[r2SCAN] Sc2SiS (space group No. 141), (100) slab: vacuum work function = 4.1 eV
[HSE06+D3] BaAg2GeS4 (space group No. 121): net magnetic moment μ = 0.0 μB per atom
[r2SCAN] Nb3AsTe3 (space group P63/m): cell volume per atom = 24 Å³ per atom
[r2SCAN] SrCuSeF (space group P4/nmm): enthalpy of formation = -2.3 eV atom⁻¹
[the study of doping limits (r2SCAN, against HSE06's band edges)] Ag2CdGeS4 (space group No. 31): p-type pinning energy relative to the VBM = 0.21 eV, n-type pinning energy below the CBM = 0.36 eV
[r2SCAN] Cu2ZnSiSeS3 (space group No. 7): bulk modulus K = 82 GPa
[the study of a defect (r2SCAN, against HSE06's band edges)] L-LiTa3O8, vanadium replacing Ta: defect formation enthalpy at mid-gap E_F under the growth conditions most favourable to the defect = 0.57 eV
[r2SCAN] DyNbO4 (space group No. 88), neutral O-site vacancy (remark: 4f moments left out): vacancy-induced change in total magnetic moment = 0.00 Bohr magnetons
[r2SCAN] LuYO3 (space group P63/mmc): calculated band-gap energy = 3.7 eV
[r2SCAN+U] perovskite Mn2CrSbO6: cell volume per atom = 11 Å³ per atom; vs experiment: volume 10.63 Å³/atom (300 K, diffraction)
[r2SCAN] ScMn4P2 (space group No. 136): shear modulus μ = 79 GPa, elastic modulus (E) = 187 GPa
[r2SCAN] RbTi2OSe2 (space group No. 123), (001) slab: vacuum work function = 1.0 eV
[r2SCAN] Ag2AuBr6 (space group No. 14): enthalpy of formation = -0.3 eV atom⁻¹
[r2SCAN] TiTaN (space group No. 129): mean specific surface energy of the Wulff polyhedron = 2.13 J/m^2, Wulff area ratio A_{hkl}/A_total for the dominant form = 38 %, flatness of the Wulff construction = 1.083, elongation of the equilibrium crystal shape = 1, Wulff shape sphericity Ψ = 0.87, formation energy of a 5 nm nanoparticle = -1.017 eV atom⁻¹
[r2SCAN] Ca5Cu2N4 (space group P4/ncc): net magnetic moment μ = 0.0 μB per atom
[r2SCAN] K2Pt4As2P (space group No. 119): enthalpy of formation = -0.5 eV atom⁻¹
[PBEsol] VPd (space group No. 123): D_calc = 9.60 g/cm^3, decomposition energy (negative if stable) = 32 meV per atom, total density of states (TDOS) at E_F = 0.91 per eV per atom
[r2SCAN+rVV10] ZnSc2S4 (space group Fd-3m), (311) surface: surface formation energy = 0.9 J/m^2
[r2SCAN] Sm2BeGa2O7 (space group No. 113), (221) slab: surface formation energy = 1.5 J/m^2
[phonons alone in r2SCAN, at 300 K] TiVN (space group No. 129): r2SCAN electron mean free path at 300 K = 8.0 nm
[rev-vdW-DF2] 1T-TaS2: cell volume per atom = 19 Å³ per atom; vs experiment: TaS2 (Fmm2): volume 35.06 Å³/atom (diffraction)
[r2SCAN] HgIn2S4 (space group No. 227), (100) slab (remark: may be polar): surface formation energy = 0.5 J/m^2
[PBEsol] inverse perovskite Ca3TlN: shear modulus μ = 37 GPa, elastic modulus (E) = 90 GPa
[r2SCAN+rVV10] chalcopyrite-type ZnSnSb2, spin polarisation off: enthalpy of formation = -0.1 eV atom⁻¹